Computed values

DFT (PBEsol) predicts that MgCdHgZnS4 (P3) has a mean atomic volume of 22.9 Å³ per atom. DFT (PBE) gives the Al5P3N2 (11-20) surface (R3m) (film thickness 7.2 Å) a mean nearest-neighbor separation of 2.093 angstrom, a z_max − z_min of the slab's atomic positions of 6.484 angstrom and a shortest interatomic contact of 1.817 angstrom. r2SCAN meta-GGA predicts that the half-Heusler ScNiSb (1 1 0) surface (F-43m) (film thickness 8.5 Å) has a mean nearest-neighbor separation of 2.530 angstrom, a z_max − z_min of the slab's atomic positions of 6.731 angstrom and a shortest interatomic contact of 2.422 angstrom. r2SCAN meta-GGA predicts that Al3Ga3As4Sb2 (Cm) has a unit-cell edge length a of 7.144 angstrom, a unit-cell edge length b of 12.37 angstrom, a lattice constant c of 7.143 angstrom, a ρ of 4.649 g cm⁻³, a mean nearest-neighbor separation of 2.488 angstrom and a conventional unit-cell parameter β of 109.5 °. PBE+D3(BJ) gives zinc-blende InSb (F-43m) a mean atomic volume of 34.8 Å³ per atom. Measurements on InSb (F-43m) find a volume of 33.98 Å³/atom (diffraction). AM05 gives the (001) surface of Cu2NiSn (Cmcm) (4.3 Å film) a theoretical band-gap energy of 0.00 eV. r2SCAN meta-GGA gives phosphorus replacing carbon (P_C) in GeSiCSn (R3m) (1 out of 7) a substitution energy of -0.77 eV. DFT (PBEsol) predicts that the (0 0 1) facet of high-temperature clinoenstatite (magnesium metasilicate) (film thickness 7.4 Å) has an ionization energy of 5.93 eV. DFT (PBE) predicts that the (010) surface of Hf2TiN3 (Immm) (8.9 Å film) has a workfunction of 2.29 eV. DFT-LDA gives the In2GaPAs2 (11-20) surface (P3m1) (film thickness 6.2 Å) an ionization energy of 5.15 eV. SevenNet-0+D3(BJ) (machine-learned potential) predicts that SbAsO4 (P21/m) has a formation energy per atom of -1.33 eV per atom. r2SCAN meta-GGA predicts that Sn3CSi20 (P3m1) (remark: doubtful: it includes the strain energy of another functional's geometry) has an energy relative to the composition-weighted average of SnSi5 and CSi5 in their P3m1 forms of -12.71 meV per atom. PW91 gives GaAlN2 (Pmn21) a theoretical band-gap energy of 2.96 eV. HSE06 hybrid DFT predicts that a freestanding sheet of GeBi2Te4 (R-3m) (number of layers: 1) has an E_vac − E_CBM of 4.13 eV. DFT (PBEsol) gives a neutral O vacancy in Ba2OS (R-3m) (28-atom cell, from the pure elements) a ΔEf of 5.42 eV. DFT (PBE) gives a neutral arsenic monovacancy (V_As) (next to 1 Al and 3 Ga) in GaAlNAs (P3m1) (32-atom cell, chemical potentials of the pure elements) a ΔEf of 1.19 eV. DFT (PBEsol) gives VPtS4 (P-3m1) a density of states within about 0.4 eV of the Fermi energy of 0.443 states/eV per atom, a spin polarisation in the vicinity of the Fermi level of 61.59 % and a maximum atom-resolved spin moment of 1.068 μ_B. DFT (PBEsol) gives InGaTe5 (I-4) (remark: doubtful) an average high-frequency dielectric constant of 16.45 and a direction-averaged n(0) of 4.055. DFT-LDA gives C15 KBi2 (remark: doubtful: the k-mesh, or the interpolation on it, may be too coarse) a density of states within about 0.4 eV of the Fermi energy of 0.294 states/eV per atom. r2SCAN meta-GGA gives a neutral Ti vacancy in BaSrTi2O6 (Imm2) (30-atom cell) a M_tot per cell of 4 μ_B and a maximum atom-resolved spin moment of 0.441 μ_B. DFT (PBE) gives the CdZn2Te3 (1 0 0) surface (I-4m2) (film thickness 6.6 Å) a theoretical band-gap energy of 1.51 eV. HSE06@PBE gives the (11-20) surface of YSeH (P-6m2) (7.6 Å film) an ionization energy of 5.43 eV. DFT (PBEsol) gives yttrium replacing lanthanum (Y_La) (6-fold site) in La3Ag4Sn4 (C2/m) (1 out of 9) a substitution energy of 0.27 eV. HSE06 hybrid DFT predicts that GeSb2S2Te2 (R3m) has a theoretical direct band gap of 0.797 eV. r2SCAN meta-GGA predicts that the (11-20) surface of GdInN2 (R-3m) (3.5 Å film) has a magnetic moment of 1.75 μ_B/atom. DFT (PBEsol) gives a thin film exposing the (100) face of NbSiAs (slab thickness of about 10 Å) a unit-cell edge length a of 3.475 angstrom, a unit-cell edge length b of 7.875 angstrom, a mean nearest-neighbor separation of 2.564 angstrom and a geometric thickness (center to center of the outermost atoms) of 8.691 angstrom. DFT-LDA gives a sheet of WCTe (Cmc21) (3 layers) a density of states within about 0.2 eV of the Fermi energy of 0.530 states/eV per atom. HSE06 hybrid DFT predicts that MgZn2Te3 (Imm2) has a theoretical largest Eg near the Fermi energy of 2.550 eV and a theoretical E_gap (HOMO-LUMO) of 2.550 eV. r2SCAN meta-GGA predicts that the fcc palladium (0 0 1) surface (film thickness 5.9 Å) has a workfunction of 5.10 eV. In experiments on Pd (Fm-3m), the work function is 4.99 eV (Richardson value, thermionic emission). DFT (PBEsol) gives the (1 0 1) facet of reidite (zirconium(IV) silicate) (film thickness 12.9 Å) a surface energy per unit area of 1.64 J/m². PBE+D3 gives InBPSb (P3m1) a theoretical band-gap energy of 0.25 eV. DFT (PBE) predicts that the chalcopyrite CGSe (1 1 0) surface (film thickness 3.9 Å) has an ionization energy of 5.55 eV.